{"formula": "Pb7Si4C3", "sg": "R3m", "xc": "r2SCAN", "crystallographic density Dx [g/cc]": 7.694, "mean nearest-neighbour distance [Å]": 2.358, "a [Å]": 3.709, "c-axis lattice parameter [Å]": 86.88, "Pb-site bond distance averaged over the first neighbor shell [Å]": 2.896}
{"formula": "Be1 Hg1 Mg1 S3", "sg": "No. 156", "xc": "PBEsol", "crystallographic density Dx [g/cc]": 4.462, "mean nearest-neighbour distance [Å]": 2.293, "a [Å]": 3.823, "c-axis lattice parameter [Å]": 19.42, "average Be-site bond length (4 nearest neighbors) [Å]": 2.233}
{"formula": "beta-RbCuC₂", "xc": "HSE06", "crystallographic density Dx [g/cc]": 2.772, "mean nearest-neighbour distance [Å]": 1.909, "a [Å]": 4.571, "c-axis lattice parameter [Å]": 4.961, "average Cu-site bond length (2 nearest neighbors) [Å]": 1.859, "experimental value": "a = 4.461, c = 4.918 Å (diffraction)"}
{"formula": "Cd1 Pb5 Se6", "sg": "No. 12", "xc": "HSE06", "crystallographic density Dx [g/cc]": 7.926, "mean nearest-neighbour distance [Å]": 2.953, "a [Å]": 7.475, "b-axis lattice constant [Å]": 12.89, "c-axis lattice parameter [Å]": 7.487, "β (conventional cell) [degrees]": 109.6}
{"formula": "Ca2 O8 Si3", "sg": "No. 12", "xc": "HSE06", "crystallographic density Dx [g/cc]": 3.596, "mean nearest-neighbour distance [Å]": 1.834, "a [Å]": 11.01, "b-axis lattice constant [Å]": 5.581, "c-axis lattice parameter [Å]": 4.667, "β (conventional cell) [degrees]": 109.7}
{"formula": "Cu2 Li2 Pd1", "sg": "No. 166", "xc": "r2SCAN", "crystallographic density Dx [g/cc]": 6.639, "mean nearest-neighbour distance [Å]": 2.505, "a [Å]": 4.090, "c-axis lattice parameter [Å]": 12.81, "average Li-site bond length (14 nearest neighbors) [Å]": 2.693}
{"formula": "Ti7Mo", "sg": "P4/mmm", "xc": "r2SCAN", "crystallographic density Dx [g/cc]": 5.250, "mean nearest-neighbour distance [Å]": 2.790, "a [Å]": 3.107, "c-axis lattice parameter [Å]": 14.12, "Ti-site bond distance averaged over the first neighbor shell [Å]": 2.904}
{"formula": "As3 F3 In2 Sc2", "sg": "No. 5", "xc": "r2SCAN", "crystallographic density Dx [g/cc]": 4.549, "mean nearest-neighbour distance [Å]": 2.311, "a [Å]": 11.80, "b-axis lattice constant [Å]": 6.056, "c-axis lattice parameter [Å]": 7.063, "β (conventional cell) [degrees]": 119.6}
{"formula": "Ag2 Sb4 Sr3 Zn2", "sg": "No. 164", "xc": "PBEsol", "crystallographic density Dx [g/cc]": 6.079, "mean nearest-neighbour distance [Å]": 2.896, "a [Å]": 4.648, "c-axis lattice parameter [Å]": 16.01, "average Ag-site bond length (3 nearest neighbors) [Å]": 2.685}
{"formula": "Cu1 Mg2 S4 Sc1", "sg": "No. 38", "xc": "HSE06", "crystallographic density Dx [g/cc]": 2.676, "mean nearest-neighbour distance [Å]": 2.385}
{"formula": "B1 In6 P2 Sb5", "sg": "No. 160", "xc": "r2SCAN", "crystallographic density Dx [g/cc]": 5.320, "mean nearest-neighbour distance [Å]": 2.610, "a [Å]": 4.425, "c-axis lattice parameter [Å]": 75.69, "average B-site bond length (4 nearest neighbors) [Å]": 2.436}
{"formula": "ZrPtS4", "sg": "C2/m", "xc": "HSE06+D3", "crystallographic density Dx [g/cc]": 5.333, "mean nearest-neighbour distance [Å]": 2.433, "a [Å]": 12.10, "b-axis lattice constant [Å]": 13.96, "c-axis lattice parameter [Å]": 8.573, "β (conventional cell) [degrees]": 134.5}
{"formula": "Sn3Si2C3", "sg": "Fmm2", "xc": "PBEsol", "crystallographic density Dx [g/cc]": 5.551, "mean nearest-neighbour distance [Å]": 2.053, "b-axis lattice constant [Å]": 7.427, "average Sn-site bond length (4 nearest neighbors) [Å]": 2.536}
{"formula": "Al1 C1 Co1 Fe2", "sg": "No. 123", "xc": "PBEsol", "crystallographic density Dx [g/cc]": 6.881, "mean nearest-neighbour distance [Å]": 2.002, "a [Å]": 3.699, "c-axis lattice parameter [Å]": 3.696, "average Co-site bond length (2 nearest neighbors) [Å]": 1.848}
{"formula": "B1 Ga1 P2", "sg": "No. 156", "xc": "PBEsol", "crystallographic density Dx [g/cc]": 3.798, "mean nearest-neighbour distance [Å]": 2.095, "a [Å]": 3.490, "c-axis lattice parameter [Å]": 11.81, "average B-site bond length (4 nearest neighbors) [Å]": 2.076}
{"formula": "Ag1 Ga6 Sn1", "sg": "No. 38", "xc": "PBEsol", "crystallographic density Dx [g/cc]": 7.139, "mean nearest-neighbour distance [Å]": 2.871, "a [Å]": 8.052, "b-axis lattice constant [Å]": 6.077, "c-axis lattice parameter [Å]": 18.39}
{"formula": "Li2MnAlO4", "sg": "Pmn21", "xc": "PBEsol", "crystallographic density Dx [g/cc]": 3.248, "mean nearest-neighbour distance [Å]": 1.827, "a [Å]": 6.483, "b-axis lattice constant [Å]": 5.378, "c-axis lattice parameter [Å]": 4.687, "average Mn-site bond length (4 nearest neighbors) [Å]": 1.890}
{"formula": "Ni1 O1 Sr3", "sg": "No. 221", "xc": "r2SCAN", "crystallographic density Dx [g/cc]": 4.345, "mean nearest-neighbour distance [Å]": 2.736, "a [Å]": 5.053, "average Ni-site bond length (12 nearest neighbors) [Å]": 3.573}
{"formula": "Cd1 Li4 P2", "sg": "No. 166", "xc": "r2SCAN", "crystallographic density Dx [g/cc]": 2.525, "mean nearest-neighbour distance [Å]": 2.484, "a [Å]": 4.353, "c-axis lattice parameter [Å]": 24.30, "average Cd-site bond length (2 nearest neighbors) [Å]": 2.400}
{"formula": "Pt2 S2 Se4 Ti1", "sg": "No. 156", "xc": "r2SCAN+D3(BJ)", "crystallographic density Dx [g/cc]": 7.200, "mean nearest-neighbour distance [Å]": 2.473, "a [Å]": 3.615, "c-axis lattice parameter [Å]": 16.66, "average Ti-site bond length (6 nearest neighbors) [Å]": 2.516}
{"formula": "Ag2 Pt1 Ti1", "sg": "No. 123", "xc": "PBEsol", "crystallographic density Dx [g/cc]": 11.85, "mean nearest-neighbour distance [Å]": 2.678, "a [Å]": 3.787, "c-axis lattice parameter [Å]": 4.482, "average Ag-site bond length (12 nearest neighbors) [Å]": 2.849}
{"formula": "As2 Ca1 Ce1 Pd2", "sg": "No. 164", "xc": "PBEsol", "crystallographic density Dx [g/cc]": 7.429, "mean nearest-neighbour distance [Å]": 2.681, "a [Å]": 4.296, "c-axis lattice parameter [Å]": 7.593, "average Ce-site bond length (12 nearest neighbors) [Å]": 3.092}
{"formula": "S6 Sn2 Ti1", "sg": "No. 162", "xc": "r2SCAN+rVV10", "crystallographic density Dx [g/cc]": 3.982, "mean nearest-neighbour distance [Å]": 2.491, "a [Å]": 6.247, "c-axis lattice parameter [Å]": 5.895, "average Ti-site bond length (6 nearest neighbors) [Å]": 2.471}
{"formula": "As2 Na2 O1 Sc2", "sg": "No. 139", "xc": "r2SCAN+rVV10", "crystallographic density Dx [g/cc]": 3.627, "mean nearest-neighbour distance [Å]": 2.502, "a [Å]": 4.285, "c-axis lattice parameter [Å]": 15.04, "average Na-site bond length (14 nearest neighbors) [Å]": 3.349}
{"formula": "CdGaAlSe2TeS", "sg": "P1", "xc": "PBEsol", "crystallographic density Dx [g/cc]": 4.791, "mean nearest-neighbour distance [Å]": 2.412, "a [Å]": 6.729, "b-axis lattice constant [Å]": 8.259, "c-axis lattice parameter [Å]": 10.67, "average Cd-site bond length (4 nearest neighbors) [Å]": 2.662}
{"formula": "Hg2 Mg1 Te5 Zn2", "sg": "No. 44", "xc": "r2SCAN", "crystallographic density Dx [g/cc]": 6.146, "mean nearest-neighbour distance [Å]": 2.725, "a [Å]": 4.487, "b-axis lattice constant [Å]": 4.496, "c-axis lattice parameter [Å]": 31.99, "average Zn-site bond length (4 nearest neighbors) [Å]": 2.675}
{"formula": "ZrTi3Pd4In2Sb2", "sg": "C2", "xc": "HSE06", "crystallographic density Dx [g/cc]": 7.889, "mean nearest-neighbour distance [Å]": 2.663, "a [Å]": 8.755, "b-axis lattice constant [Å]": 12.45, "c-axis lattice parameter [Å]": 6.183, "β (conventional cell) [degrees]": 134.9}
{"formula": "Ir1 Sc3 Zn2", "sg": "No. 123", "xc": "PBEsol", "crystallographic density Dx [g/cc]": 7.290, "mean nearest-neighbour distance [Å]": 2.806, "a [Å]": 3.253, "c-axis lattice parameter [Å]": 9.853, "average Ir-site bond length (8 nearest neighbors) [Å]": 2.774}
{"formula": "Bi1 Br1 Ca1 O2", "sg": "No. 12", "xc": "r2SCAN", "crystallographic density Dx [g/cc]": 6.165, "mean nearest-neighbour distance [Å]": 2.326, "a [Å]": 12.21, "b-axis lattice constant [Å]": 3.696, "c-axis lattice parameter [Å]": 8.734, "β (conventional cell) [degrees]": 99.23}
{"formula": "Cu2 Mg1 Zn6", "sg": "No. 12", "xc": "r2SCAN", "crystallographic density Dx [g/cc]": 7.207, "mean nearest-neighbour distance [Å]": 2.543, "a [Å]": 7.811, "b-axis lattice constant [Å]": 4.056, "c-axis lattice parameter [Å]": 8.005, "β (conventional cell) [degrees]": 99.00}
{"formula": "SrIrCo", "sg": "Imma", "xc": "r2SCAN", "crystallographic density Dx [g/cc]": 10.08, "mean nearest-neighbour distance [Å]": 2.794, "a [Å]": 5.484, "b-axis lattice constant [Å]": 5.589, "c-axis lattice parameter [Å]": 7.283, "average Co-site bond length (6 nearest neighbors) [Å]": 2.714}
{"formula": "Pd1 Zn1 Zr2", "sg": "No. 225", "xc": "PBEsol", "crystallographic density Dx [g/cc]": 8.116, "mean nearest-neighbour distance [Å]": 2.866, "a [Å]": 6.618, "average Zr-site bond length (8 nearest neighbors) [Å]": 2.866}